Computed values

Formula, Space group, lab value, Functional, Remark, Theoretical energy gap [eV]
Cs3CeHo2Te6, C2/m, -, r2SCAN+rVV10, 4f levels left out, 1.0
monoclinic manganese gallium sulfide, -, "MnGa2S4 (I-4): band gap = 3.75 eV (single crystal, along c, spectroscopic ellipsometry)", HSE06, -, 2.5
Ag2BiCl5, C2/c, -, HSE06, -, 3.2
iron cobaltite, Imma, -, HSE06, -, 2.3
Sr5Pd2Zn5, C2/m, -, r2SCAN, -, 0.0
Ca5(BO3)3F, Cm, -, HSE06, -, 6.0
Li2BiPuS4, P2/m, -, HSE06, -, 2.2
CaV2O5, Pmmn, -, GW (G0W0 from r2SCAN), -, 2.7
RbTl(SeO4)2, R-3, -, HSE06, -, 3.8
Rb2TcI4Br2, C2/m, -, HSE06, -, 2.0
NiCuAl, Cmcm, -, r2SCAN, -, 0.0
Hg2CdSe2S, Cmc2_1, -, HSE06, -, 0.6